At the GGA-PBEsol level, NbO6Pb2Y (Fm-3m, no. 225) (lattice parameters set to Ba2YNbO6 values) (remark: doubtful) shows a lowest optical phonon at the zone centre (negative if imaginary) of -183.4 cm⁻¹. According to TPSS, TlCu4S3 (P4/mmm) (remark: doubtful: it includes the strain energy of another functional's geometry) has an energy of formation of -0.16 eV per atom. According to PBEsol0, cubic SrTiO3 (Pm-3m) (+2.25% shear strain between [110] and [001]) has a computed band gap of 3.87 eV. When unstrained SrTiO3 (Pm-3m) is measured, the band gap is 3.2 eV (298 K). At the MS2 level, AlAs2B (R3m, no. 160) shows a computed smallest direct gap of 1.113 eV. At the HSE06@PBE level, Ga3AlP3As (Cm) (+3% biaxial strain in the (010) plane) shows a computed smallest direct gap of 1.869 eV. According to r²SCAN, PbSSeSn (Pmm2, no. 25) (+3% shear deformation between [010] and [100]) has a lowest optical phonon at the zone centre (negative if imaginary) of -40.55 cm⁻¹. According to GGA-PBE, AlGa2In3N6 (P3m1, no. 156) (remark: doubtful: the gap is so narrow that the bands may be inverted) has a hole mass (harmonic mean over directions) of 0.266 m_e. According to SevenNet-0+D3(BJ) (machine-learned potential), BaSrHfZrO6 (F-43m) has a volume of 14.6 Å³ per atom. According to MACE-MPA-0 (machine-learned potential), NbO6Pb2Sb (P4/mmm, no. 123) has a lowest optical phonon at the zone centre (negative if imaginary) of -180.9 cm⁻¹. According to PBE+U, As2Cs2Ni2O7 (Imm2, no. 44) has an energy of formation of -1.47 eV per atom. According to GGA-PBEsol, AsSb (P2/m, no. 10) has a volume of 25.8 Å³ per atom. Experiment gives AsSb (R-3m) a volume of 25.35 Å³/atom (diffraction). At the GGA-PBE level, BaCuF4 (Cmc21) (-1.5% biaxial strain in the (001) plane) shows a lattice constant a of 4.234 Å, a lattice constant b of 14.42 Å, a lattice constant c of 5.910 Å, a density of 5.095 g/cm³, a mean distance to the nearest neighbour of 2.115 Å and a shortest distance from Cu to its first shell of neighbours of 1.969 Å. Measurements on BaCuF4 (Cmc21) find a = 4.476, b = 13.972, c = 5.551 Å (diffraction, on the paper's own axes). At the r²SCAN level, Ba3HfTi2O9 (Pmm2) shows a computed band gap of 2.59 eV. According to mBJ, AgCl6Cs2In double perovskite ([111] axis strained by +2%, remaining dimensions unchanged) has a mean electron mass of 0.40 electron masses. According to PBE0@PBE, HfSnS2Se2 (P3m1) (at 2 GPa) has a computed band gap of 1.94 eV. At the PET-OMat-S (machine-learned potential) level, calcite-type BGaO3 (R-3c, no. 167) (remark: without LO-TO splitting) shows a top optical phonon of 1206 cm⁻¹. At the GFN1-xTB (tight binding) level, cooperite (PtS) (-2% biaxial strain parallel to (001)) (remark: doubtful: it relaxed to a cell whose proportions differ from the given one's by over 8%; without LO-TO splitting) shows a top optical phonon of 364 cm⁻¹. According to PBE+D3, Cl3CsPb (Pm-3m, no. 221) (lattice parameters set to CsHgCl3 values) has a Poisson's ratio (Hill average) of 0.365. When unstrained Cl3CsPb (cubic perovskite, Pm-3m) is measured, the Poisson's ratio is 0.373 (single crystal, 323 K, isotropic Hill average from single-crystal elastic constants, ultrasonic pulse). At the GGA-PBE level, AlAsInSb (Pmm2, no. 25) (remark: without LO-TO splitting) shows a top optical phonon of 315 cm⁻¹. According to MS2, In2PSb (P3m1) (at 3 GPa) has a density of states within about 0.2 eV of the Fermi level of 0.023 states/eV per atom. At the GGA-PBEsol level, B2GaN4Sc (P-42m, no. 111) (+1.6% uniaxial strain parallel to [110]) shows a computed band gap of 2.17 eV. At the optB88-vdW level, BaMnO3 (R3m, no. 160) (+4.5% biaxial strain parallel to (0001)) (remark: doubtful) shows a hole mass (harmonic mean over directions) of 3.550 m_e. According to PBE+D3(BJ), AuF4Na (I4/mcm, no. 140) (+2% biaxial strain parallel to (110)) (remark: doubtful) has a hole mass (harmonic mean over directions) of 2.618 m_e. According to WC, LaVO3 (Pm-3m) (remark: not the ground state) has a density of states within about 0.2 eV of the Fermi level of 0.556 states/eV per atom and a spin polarisation near the Fermi level of 22.61 %. At the GGA-PBEsol level, PbAl2Te4 (I422) (remark: without LO-TO splitting) shows a top optical phonon of 336 cm⁻¹. At the GGA-PBE level, half-Heusler MnNiSb (F-43m, no. 216) (under 20 GPa) shows a volume of 15.3 Å³ per atom. When MnNiSb (F-43m) at ambient pressure is measured, the volume is 17.16 Å³/atom (diffraction). At the HSE06@PBE level, a 2D form of Bi2GeTe4 shows a computed band gap of 0.82 eV. At the GGA-PBEsol level, α-NiS (+1.2% biaxial strain parallel to (0001)) shows a volume of 12.9 Å³ per atom. Experiment gives unstrained NiS (P63/mmc) a volume of 13.60 Å³/atom (diffraction). At the vdW-DF level, NiPdSi2 (Pmn2_1, no. 31) (lattice parameters set to PdNiGe2 values) shows a density of states within about 0.2 eV of the Fermi level of 0.390 states/eV per atom. According to LAK, ordered In0.5Ga0.5Bi (R3m, no. 160) (+1.6% biaxial strain parallel to (0001)) has a computed band gap of 0.00 eV. According to HSE06@PBE, MoSeTe (P-6m2) has a computed band gap of 1.05 eV. According to GGA-PBEsol, Sc2MoN2O2 (P-6m2) (on the lattice of Y2MoN2O2) (remark: doubtful) has a spin polarisation near the Fermi level of -15.15 % and a largest spin moment on one atom of 0.675 μB.